DFT results

formula, space group, case, experiment, method, calculated band gap [eV]
ordered Sn0.125Si0.875, "P-4m2, tetragonal", -, -, PBE0@PBE, 1.39
C3GePb8, "P3m1, trigonal", +1% equibiaxial strain in (0001), -, HSEsol, 0.00
ordered La4PtSeTe0.5S1.5, "C2/m, monoclinic", -1.5% equibiaxial strain in (100), -, DFT (r2SCAN), 0.00
SrMnSO6, P312, -, -, PBEsol+SOC, 0.82
bismuth disulfide (BiS2), "C2/m, monoclinic", +0.8% uniaxial strain parallel to [001], "BiS2 (monoclinic high-pressure phase, C2/m): band gap 1.1 eV (powder, UV-Vis-NIR spectroscopy)", GW (G0W0 from r2SCAN), 1.63
BaCo3O6Sr2, "C2, monoclinic", -, -, hybrid DFT (HSE06), 2.27
Cd2SnS3, C2/m, C2/m order, -, vdW-DF3-opt2, 0.00
ordered Si0.375Ge0.625, "R3m, rhombohedral", +1.5% equibiaxial strain in (0001), -, B3PW91, 1.26
La2O6SnSr, "R3, rhombohedral", +2% equibiaxial strain in (0001), -, GW (G0W0 from r2SCAN), 5.18
Al4Co2RhRu, "I4/mmm, tetragonal", +1.5% biaxial (001) strain at constant perpendicular cell length, -, DFT (LDA), 0.00
SeSnTe, "P1, triclinic", -, -, B1WC, 0.69
Mn4CuAgGa2, Pm, on the lattice of V4CuAgGa2, -, hybrid DFT (HSE06), 0.00
Pb2ZrSnO6, Pmm2, "+2% biaxial strain in the (001) plane, other dimensions held", -, GW (G0W0 from r2SCAN), 3.45
K2AcBiSe4, P2/m, -, -, B3LYP, 2.75
Al2Mo4Nb3, "P-3m1, trigonal", -, -, hybrid DFT (HSE06), 0.00
AlO3Si, "P-31m, trigonal", +0.5% equibiaxial strain in (0001), -, GW (G0W0 from r2SCAN), 8.05